{"formula": "bixbyite indium sesquioxide", "case": "F dopant on an O site paired with a C dopant on an O site, energetically preferred configuration in each charge state", "xc": "HSE06", "remark": "not checked against measurements", "formation energy relative to the unstrained crystal at -1.5% hydrostatic volume strain, charge +1, Fermi energy at the valence band edge [meV]": 118, "formation energy relative to the unstrained crystal at +1.5% hydrostatic volume strain, charge +1, Fermi energy at the valence band edge [meV]": -122, "ΔEf at -2% biaxial strain in the (001) plane, lowest-energy defect orientation, q = +1, EF = E_VBM [meV]": -164, "ΔEf at +2% biaxial strain in the (001) plane, lowest-energy defect orientation, q = +1, EF = E_VBM [meV]": -358, "formation enthalpy change of the defect in charge state +1 with uniaxial loading along [110] to -1% strain, preferred orientation, Fermi energy at the valence-band edge [meV]": -58, "formation enthalpy change of the defect in charge state +1 with uniaxial loading along [110] to +1% strain, preferred orientation, Fermi energy at the valence-band edge [meV]": -126}
{"formula": "one N atom replacing one O atom in amorphous In-Ga-Zn oxide (In:Ga:Zn atomic ratio 10:1:1)", "case": "q = -1, nitride configuration, d(N–Ga) = 1.86 Å, d(N–In) = 2.05, 2.13, 2.30 Å", "xc": "r2SCAN", "remark": "a learned potential made the glass", "highest harmonic vibrational frequency of the defect atoms (host fixed) [cm⁻¹]": 775, "net charge on that N (Bader partitioning) [e]": -1.54}
{"formula": "BCl3 adsorption complex on OH-covered amorphous HfO2, with 6.7 OH groups/nm²", "case": "non-dissociative adsorption, θ = 0.84 nm⁻²", "xc": "RPA@PBEsol//r²SCAN+rVV10", "remark": "not checked against measurements; one small patch, and a learned potential made the glass; a bond of the surface opens", "adsorption energy E_ads (negative = exothermic) [eV]": -1.98}
{"formula": "α-cristobalite SiO2(101) terminated by 4.9 non-geminal single silanol groups per nm²", "case": "reaction O-SiH2(NEt2)* + N2O → O-SiH(NEt2)(OH)* + N2 (oxidant's insertion; following O-H* + SiH2(NEt2)2 → O-SiH2(NEt2)* + HNEt2; the grafted Si is bonded to one O of the surface), surface cell area 1.63 nm²", "xc": "transition-state theory on HSE06-D3(BJ)//r²SCAN+rVV10", "remark": "not checked against measurements", "common logarithm of the barrier-crossing frequency per free site, in s⁻¹, from the gas at 1 Torr and 100 °C": -24.0, "common logarithm of the barrier-crossing frequency per free site, in s⁻¹, from the gas at 1 Torr and 200 °C": -18.4, "common logarithm of the barrier-crossing frequency per free site, in s⁻¹, from the gas at 1 Torr and 300 °C": -14.6, "common logarithm of the barrier-crossing frequency per free site, in s⁻¹, from the gas at 1 Torr and 400 °C": -12.0, "log10 of the surface reaction rate constant in s⁻¹, starting from the adsorbed state, at 100 °C": -17.2, "log10 of the surface reaction rate constant in s⁻¹, starting from the adsorbed state, at 200 °C": -11.0}
{"formula": "reaction of adsorbed acac with adsorbed O to give adsorbed CH3C(O)CC(CH3)O and OH on Mo(110)", "case": "acac: acetylacetonate", "xc": "r²SCAN+rVV10//rev-vdW-DF2", "remark": "the same calculation in rev-vdW-DF2 missed its lab check", "E_act vs. separately adsorbed reactants [eV]": 1.54}
{"formula": "monoclinic zirconium oxide", "sg": "P2_1/c", "case": "Hg dopant on a Zr site, total magnetic moment 0 μB for q = 0 and 1 μB for q = -1, metastable configuration at q = 0", "xc": "r2SCAN", "remark": "a lower electronic state was found; one charge is never the lowest (negative U); such values missed their lab check", "lattice relaxation energy in charge state 0, starting from the relaxed structure of charge state -1 [eV]": 0.62, "Huang–Rhys factor on the q = 0 potential energy surface, starting from the q = -1 structure": 17, "effective phonon energy ħΩ in charge state 0, along the 0/-1 configuration coordinate [meV]": 25, "lattice relaxation energy in charge state -1, starting from the relaxed structure of charge state 0 [eV]": 0.91, "Huang–Rhys factor on the q = -1 potential energy surface, starting from the q = 0 structure": 29, "effective phonon energy ħΩ in charge state -1, along the 0/-1 configuration coordinate [meV]": 25}
{"formula": "vacant N site near the interface between a monolayer of MoS2 and its h-BN overlayer", "case": "1.8 Å into the h-BN from interface 1, total charge +2, reaction: H in the N vacancy → the vacancy + H on a nearby anion", "xc": "r²SCAN+rVV10 + transition-state theory with a kT/h prefactor", "remark": "one path at one site in one model; more than one step, with one saddle converged; not checked against measurements", "lg(kf/s⁻¹), ZPE-corrected, at 125 °C": -3.5, "lg(kf/s⁻¹), ZPE-corrected, at 400 °C": 3.4, "base-10 logarithm of the reverse rate constant (s⁻¹) including zero-point energy at 125 °C": 6.8, "base-10 logarithm of the reverse rate constant (s⁻¹) including zero-point energy at 400 °C": 9.5}
{"formula": "cubic diamond (carbon)", "case": "B substitutional, charge 0, 1 unpaired e⁻, defect conc. 1E20/cm³", "xc": "PBEsol (partly with r²SCAN force constants) + T-matrix and Boltzmann transport", "remark": "the same calculation in r2SCAN missed its lab check; leaves out scattering by the defect's spin or reorientation; the change in the bonds probably reaches beyond the atoms calculated; rough, as its electronic state depends on the k-points; the force constants are rough; sensitive to a small gap between the defect's levels", "average phonon-defect scattering rate at 4 THz [ns⁻¹]": 0.23, "average phonon-defect scattering rate at 6 THz [ns⁻¹]": 1.0, "average phonon-defect scattering rate at 8 THz [ns⁻¹]": 2.9, "average phonon-defect scattering rate at 12 THz [ns⁻¹]": 14, "average phonon-defect scattering rate at 16 THz [ns⁻¹]": 73, "average phonon-defect scattering rate at 24 THz [ns⁻¹]": 44}
{"formula": "wurtzite zinc(II) oxide", "case": "C dopant on an O site, charge -1, Cs symmetry, local vibrational mode: the highest of 3, mainly a stretch of Zn-C", "xc": "r2SCAN", "fraction of the mode's kinetic energy localized on the defect's C atom": 0.82, "kinetic energy fraction of the mode localized on a Zn neighbor at 1.94 Å from the defect C": 0.05, "tilt of the defect C atom's oscillation direction away from the c-axis [°]": 79}
{"formula": "tungsten mononitride (WN)", "sg": "Pm-3m", "case": "Al interstitial", "xc": "r2SCAN", "QTAIM atomic charge q(Al) [e]": 2.55, "atomic magnetic moment of aluminum [Bohr magnetons]": 0.0, "V_rel [Å^3]": 7.5, "minimum Al-N distance [angstrom]": 1.96}
{"formula": "gaseous SbMe2(SMe)⁺", "case": "doublet, cation of: (methanethiolato)dimethylantimony", "xc": "ωB97X-D3(BJ)", "Sb partial atomic charge (Hirshfeld) [e]": 0.58, "charge per CH3 ligand (Hirshfeld) [e]": 0.11, "Hirshfeld charge on the methanethiolato ligand [e]": 0.21, "spin population (Hirshfeld) of the antimony atom": 0.51, "sum of Hirshfeld atomic spin populations within each CH3 ligand": 0.09, "Hirshfeld spin population on the methanethiolato ligand": 0.30}
{"formula": "single Ag-for-Mo substitution 2.4 Å under the terminating Si plane of Mo3Si(110)", "xc": "RPBE on rescaled rev-vdW-DF2 geometries", "remark": "the same calculation in rev-vdW-DF2 missed its lab check on pure metals", "substitutional formation energy E_form (Ag supplied by solid silver, Mo removed to solid molybdenum) [eV]": 2.54, "ΔE_seg (this site minus the equivalent site at 4.1 Å depth) [eV]": -0.27}
{"formula": "gaseous W(OH)⁺", "case": "quintet, cation of: hydroxotungsten", "xc": "ωB97X-D3(BJ)", "W partial atomic charge (Hirshfeld) [e]": 0.96, "q_Hirshfeld(OH) [e]": 0.04, "spin population (Hirshfeld) of the tungsten atom": 3.93, "OH ligand Hirshfeld spin population": 0.07}
{"formula": "two-atom system of uncharged Tc and Lu in free space", "case": "lowest state found, referenced to the free atoms", "xc": "scalar-relativistic LDA", "remark": "not checked against measurements", "interaction energy at a separation of 0.35 Å [eV]": 10190.3, "interaction energy at a separation of 0.4 Å [eV]": 6965.9, "interaction energy at a separation of 0.45 Å [eV]": 4874.4, "interaction energy at a separation of 0.5 Å [eV]": 3419.7, "interaction energy at a separation of 0.6 Å [eV]": 1782.3, "interaction energy at a separation of 0.7 Å [eV]": 1002.7}
{"formula": "thermal ALD of iridium films on Ir(211) from Ir(CH2CHCH2)(CO)3, with H2O as the second reactant", "case": "doses: 10 Pa for 2 s then 100 Pa for 10 s, with 5 s purges", "xc": "a mean-field microkinetic model on RPBE//rev-vdW-DF2 (worse than guessing on published processes)", "remark": "this model missed its lab check; every site acts as a step edge in the model; the precursor already loosens a ligand as it lands; the model has no sink for the precursor's carbon, so any that stays limits growth; no sign that the precursor is stable; near this end, growth that counts as self-limited may still rise with the dose", "upper temperature limit of the ALD window (scanned from 50 to 400 °C) [°C]": 400}
{"formula": "second transition state in the aqueous cleavage of the Si-O bond of Si(OH)3-OGe(OH)3 (a cluster model of SiGe's oxide) by water (helped by H3PO4)", "case": "3 further explicit waters, etchant at 1 mol/L, associative path; at this point: 2 H transfers", "xc": "ωB97M-V/SMD//B3LYP-D4", "Wiberg bond index of the Si–O bond to the leaving group": 0.50, "IAO charge on the central Si atom [e]": 1.86, "charge of the departing O atom in the intrinsic atomic orbital basis [e]": -0.94}
{"formula": "an isolated pair of neutral B and Ga atoms", "case": "lowest electronic state found, head-on collision, by centre-of-mass energy", "xc": "scalar-relativistic PBE0", "remark": "not checked against measurements", "distance of closest approach r0 at E = 1 eV [angstrom]": 1.516, "distance of closest approach r0 at E = 3 eV [angstrom]": 1.420, "distance of closest approach r0 at E = 10 eV [angstrom]": 1.231, "distance of closest approach r0 at E = 30 eV [angstrom]": 0.987, "distance of closest approach r0 at E = 100 eV [angstrom]": 0.718, "distance of closest approach r0 at E = 300 eV [angstrom]": 0.522}
{"formula": "dissociative electron ionisation of an isolated SbOF2 molecule giving neutral SbOF, F⁺ and 2 outgoing electrons", "xc": "CCSD(T)//ωB97X-D3(BJ)", "remark": "not checked against measurements", "thermochemical reaction threshold ΔE(0 K) [eV]": 20.23}
{"formula": "W(110) with 3.5 I/nm² on the terrace", "case": "etch step *WI3 + *I → WI4(g) (the W is an adatom, and takes I from the terrace), surface unit cell of 1.13 nm²", "xc": "transition-state theory on r²SCAN+rVV10", "remark": "not checked against measurements; other bonds change too; the products lie above the transition state", "log10 of the rate constant for crossing the barrier (in s⁻¹) at 25 °C": 6.3, "log10 of the rate constant for crossing the barrier (in s⁻¹) at 250 °C": 8.9, "log10 of the rate constant for crossing the barrier (in s⁻¹) at 600 °C": 10.3}
{"formula": "CdY2Ge2", "sg": "P4/mbm", "case": "cell and coordinates from the r²SCAN meta-GGA", "xc": "HSE06", "G/A (ballistic) across (001) [×10¹⁵ S/m²]": 0.290, "G/A (ballistic) across (100) [×10¹⁵ S/m²]": 0.197, "G/A (ballistic) across (110) [×10¹⁵ S/m²]": 0.196, "G/A (ballistic) across (101) [×10¹⁵ S/m²]": 0.283, "G/A (ballistic) across (111) [×10¹⁵ S/m²]": 0.274}
{"formula": "the reactant complex of the gas-phase reaction Mo(N(CH3)2)4 + HOSiH2OSiH2OH → Mo(OSiH2OSiH2OH)(N(CH3)2)3 + HN(CH3)2", "case": "singlet; second reactant: a molecular model of a pair of neighbouring silanols; surface modeled: silica", "xc": "ωB97X-D3(BJ)", "r(Mo–N) of the scissile bond [angstrom]": 1.97, "bond order (Mayer) of the Mo–N bond broken on going from reactants to products": 0.79, "r(H–O) of the scissile bond [angstrom]": 0.99, "bond order (Mayer) of the H–O bond broken on going from reactants to products": 0.86, "Mo-O bond distance (bond that forms during the reaction) [angstrom]": 3.69, "MBO of the Mo–O bond that forms in the reaction": 0.03}
{"formula": "AlZr", "sg": "Cmcm", "case": "random vacancies on the Zr sublattice, 12% of Zr sites, equivalent to 6.2 per 100 total lattice sites", "xc": "PBEsol", "remark": "many defects may have changed form on relaxing", "typical spacing from one zirconium atom to the closest other zirconium atom [angstrom]": 3.17, "typical separation of Zr from its nearest Al neighbour [angstrom]": 2.83, "typical spacing from one aluminum atom to the closest other aluminum atom [angstrom]": 2.60}
{"formula": "splitting of Co(CO)(NO)(PF3)⁺ in vacuum into neutral Co(CO)(PF3) and the NO cation", "xc": "ωB97M-V//ωB97X-D3(BJ)", "remark": "not checked against measurements; the double hybrid and the other functionals disagree; spin-contaminated", "ΔE_diss(0 K) [eV]": 3.72}
{"formula": "clean ruthenium (0001) surface", "case": "reaction Ru(tmm)(CO)3 → Ru(tmm)(CO)2* + CO* (Ru(tmm)(CO)3 = tricarbonyl(trimethylenemethane)ruthenium) at a full inhibitor layer of ethanethiol (bound by EtSH → C2H5S* + ½ H2; 6.3 per nm²), 1.57 nm² surface unit cell", "xc": "optB88-vdW//r²SCAN+rVV10", "remark": "not checked against measurements; a higher saddle may lie on the way; a spectator ligand has slipped on or left its metal; an unconfirmed saddle; the inhibitors move aside, over an unknown barrier", "ΔE‡ relative to the separated reactants [eV]": 2.37, "ETS − EIS, with the adsorbed state as initial state (IS) [eV]": 2.82, "transition-state destabilization by the inhibitor (positive if raised), inhibited minus uninhibited surface at their respective best sites [eV]": 5.51}
{"formula": "amorphous In-Ga oxide (In:Ga = 1:2)", "case": "O atom (bonded to 1 In and 2 Ga; 3.20 Å from the defect) at interstitial H (charge -1; as a hydroxyl; nearest metals In at 2.4 Å, In at 2.7 Å, In at 2.7 Å, In at 2.8 Å and In at 3.0 Å)", "xc": "LAK on r²SCAN geometries", "remark": "such values missed their lab check; a learned potential made the glass; it may ionize in a larger cell; metals trap two of the electrons, and in HSE06 such forms are almost never as stable as charge +1; includes a lasting rearrangement of the glass", "¹⁷O quadrupole coupling constant (C_Q) [MHz]": 4.33}
{"formula": "the 180° domain wall on (100) in polar orthorhombic (Pca21) Hf0.5Zr0.5O2", "case": "with the tetragonal pattern reversed and the polar layers in register, cations ordered in planes that alternate along c", "xc": "r²SCAN+rVV10", "remark": "not checked against measurements", "theoretical bandgap (of a single domain, on the supercell's k-mesh) [eV]": 4.51, "theoretical bandgap (with the walls, on the supercell's k-mesh) [eV]": 4.34, "E_VBM − E_VBM(single domain) [eV]": 0.17, "conduction-band edge shift relative to a single domain [eV]": 0.01}
{"formula": "amorphous La2O3 on amorphous SiO2", "case": "O atom (bonded to 2 Si at 1.63 to 1.71 Å and 2 La at 2.85 to 3.13 Å; 1.2 Å into the amorphous SiO2 from the interface) in a stack", "xc": "HSE06", "remark": "one small model of the interface", "ground-state O partial charge from intrinsic atomic orbitals [e]": -0.90}
{"formula": "3C-carborundum", "sg": "F-43m", "case": "vacant Si site paired with an O dopant on a C site, 3C polytype, charge -1, spin 1/2, about Cs symmetry, nucleus: Si with 4 C at 1.83 to 1.91 Å, 1.83 Å from the atom with the most spin", "xc": "HSE06", "remark": "the isotropic part lacks core polarization", "²⁹Si principal hyperfine coupling constant (smallest in magnitude) [MHz]": 29.2, "intermediate-magnitude principal value of the ²⁹Si hyperfine tensor [MHz]": 29.4, "²⁹Si principal hyperfine coupling constant of largest magnitude [MHz]": 31.1}
{"formula": "two-atom system of uncharged Cd and Pt in free space", "case": "lowest state found, referenced to the free atoms", "xc": "scalar-relativistic Hartree-Fock", "remark": "not checked against measurements", "interaction energy at a separation of 0.4 Å [eV]": 8275.3, "interaction energy at a separation of 0.45 Å [eV]": 5747.6, "interaction energy at a separation of 0.5 Å [eV]": 4119.2, "interaction energy at a separation of 0.6 Å [eV]": 2269.7, "interaction energy at a separation of 0.7 Å [eV]": 1304.7, "interaction energy at a separation of 0.8 Å [eV]": 766.3}
{"formula": "Ni2La2I", "sg": "P-6m2", "xc": "r2SCAN", "remark": "without dispersion, so weakly bound layers or chains may lie too far apart", "cell length a [angstrom]": 4.121, "lattice parameter c [angstrom]": 8.880, "lab value": "a = 4.139, c = 8.814 Å (296 K, X-ray diffraction)"}
{"formula": "the reaction Ti(C2H5)Br3* → TiBr3* + C2H5* on Al-terminated Al3Ti(110)", "xc": "RPBE//rev-vdW-DF2", "activation energy from the adsorbed reactant [eV]": 0.44}
{"formula": "non-polar orthorhombic (Pbcn) HfO2 with Gd on 3.12% of the cation sites and Ta on 3.12% of the cation sites", "case": "stress-free, one quasi-random Hf30GdTaO64 cell", "xc": "HSE06 on r²SCAN+rVV10 geometries", "remark": "not checked against measurements; 4f levels left out", "ΔE_HOMO relative to the polar Pca2_1 phase, aligned at the anions [eV]": -0.37, "anion-aligned conduction band edge, with the polar Pca21 phase's conduction band edge as zero [eV]": 0.24}